First-principles data

tetragonal InTe in I4/mcm; r²SCAN+rVV10; cell volume per atom: 32.0 Å³/atom; vs observed: InTe (Fm-3m): volume 29.22 Å³/atom (diffraction)
orthorhombic V₂Ir₂Ge₇Si₂ in #44; HSE06; cell volume per atom: 19.5 Å³/atom
La3AlO in Pm-3m; r2SCAN; cell volume per atom: 25.6 Å³/atom
Ca4GaSe3 in Cmcm; r2SCAN; cell volume per atom: 26.2 Å³/atom
monoclinic In₃Se₄ (indium selenide) in #12; r²SCAN+rVV10; cell volume per atom: 25.1 Å³/atom
orthorhombic W₃B₄ (tungsten boride) in #71; r2SCAN; cell volume per atom: 9.6 Å³/atom
KZr2SbSe6 in P-31m; r2SCAN; cell volume per atom: 32.1 Å³/atom
BiCuO2 in Pbca; r²SCAN+U; cell volume per atom: 15.4 Å³/atom
tetragonal LaIr₂BeSi (lanthanum iridium beryllium silicide) in #107; r2SCAN; cell volume per atom: 17.2 Å³/atom
trigonal TiTa₁₃C₇ (titanium tantalum carbide) in #143; r2SCAN; cell volume per atom: 13.8 Å³/atom
orthorhombic CsKIn₂Sb₈ (cesium potassium indium antimonide) in #31; r²SCAN+rVV10; cell volume per atom: 36.4 Å³/atom
trigonal La₄InAl₃N₈ (lanthanum indium aluminum nitride) in #152; HSE06; cell volume per atom: 15.2 Å³/atom
orthorhombic CaLaAgSe₂S in #62; r2SCAN; cell volume per atom: 25.1 Å³/atom
monoclinic Ta₃WNi₄B₄ (tantalum tungsten nickel boride) in #6; r2SCAN; cell volume per atom: 10.7 Å³/atom
monoclinic Ag₂CdSnSe₃S in #8; r²SCAN+rVV10; cell volume per atom: 26.6 Å³/atom
RuCuZn4 in Amm2; r2SCAN; cell volume per atom: 13.2 Å³/atom
MgNb2Si2 in P4/mbm; r2SCAN; cell volume per atom: 16.0 Å³/atom
monoclinic Ca₂Al₃Si₅ (calcium aluminum silicide) in #6; r2SCAN; cell volume per atom: 20.7 Å³/atom
trigonal CsLuW₂O₈ (cesium lutetium tungsten oxide) in #164; r2SCAN; cell volume per atom: 21.0 Å³/atom; vs observed: CsLuW2O8 (P2/c): volume 14.43 Å³/atom (diffraction)
monoclinic Ag₄HgP₁₂ (silver mercury phosphide) in #14; r2SCAN; cell volume per atom: 19.8 Å³/atom
orthorhombic Sr₂PaP₃ (strontium protactinium phosphide) in #71; r²SCAN+rVV10; cell volume per atom: 26.4 Å³/atom
monoclinic Ge₃P₇Se₃ in #4; r²SCAN+rVV10; cell volume per atom: 22.0 Å³/atom
orthorhombic Ti₂Nb₂O₉ (titanium niobium oxide) in #63; r2SCAN; cell volume per atom: 12.9 Å³/atom
rhombohedral Cu₃BO₃ in #167; r2SCAN; cell volume per atom: 11.7 Å³/atom